Crystal	Symmetry	measured	Theory	Remark	Result
Np₂H₄S	R3̄m, No. 166	-	r²SCAN	-	formation energy -0.99 eV atom⁻¹
La2Co3RuP4	P-4m2	-	r²SCAN	-	absolute value of the nuclear quadrupole coupling constant of ruthenium 21.8 MHz; highest ν_NQR(Ru) 6.53 MHz
CaNiGa₅	P4/mmm, No. 123	-	r²SCAN	-	bare Drude plasma energy 5.81 eV; smallest principal Drude plasma energy ħω_p 4.91 eV; lowest plasmon frequency 14.19 eV; plasmonic quality factor −ε_1/ε_2 at 633 nm 0.34; total solar absorptance of an opaque surface 31 %; fraction of daylight transmitted by a 10-nm-thick film 14 %
Ru₂Zn₃	P4₁32, No. 213	-	r²SCAN	-	formation energy -0.12 eV atom⁻¹
Cs₂ReO₃Cl₃	Pnma, No. 62	-	r2SCAN+rVV10	-	electron effective mass along the b axis 3.2 m0
Ho₂Cu(SO₄)₂(TeO₃)₂	P1̄, No. 2	-	r2SCAN+U	-	electric field gradient (EFG) V_zz at copper nuclei -18.6 ×10²¹ V/m²; EFG asymmetry (Cu) 0.44; absolute value of the nuclear quadrupole coupling constant of copper 98.8 MHz; highest ν_NQR(Cu) 51.0 MHz; electric field gradient (EFG) V_zz at tellurium nuclei -49.5 ×10²¹ V/m²; EFG asymmetry (Te) 0.19
Sr₂Ti₂Sb₂OF₂	I4/mmm, No. 139	-	r²SCAN	-	B_0 72 GPa
La₁₁Co₄In₉	P2/m, No. 10	-	r²SCAN	-	volume 27.5 Å^3/atom
lead-tin yellow type I (Pb₂SnO₄)	P4₂/mbc, No. 135	Pb2SnO4 (orthorhombic ambient phase, Pbam): bulk modulus 36 GPa (high-pressure powder X-ray diffraction)	r²SCAN	-	B_0 58 GPa
TbY3S6	P21/m	-	HSE	4f levels left out	calculated band gap 1.95 eV
YAgCl₄	P2/m, No. 10	-	r2SCAN + spin-orbit coupling	-	valence-band spin splitting 0.00 meV; linear spin-splitting coefficient for holes 0.00 eV Å; spin-splitting energy ΔE (CB) 0.00 meV; SOC-induced spin-splitting parameter α (conduction band) 0.00 eV Å
Mg7Ga	P-6m2	-	r²SCAN	-	product of resistivity and electron mean free path along the least favourable axis 13.6 ×10⁻¹⁶ Ω m²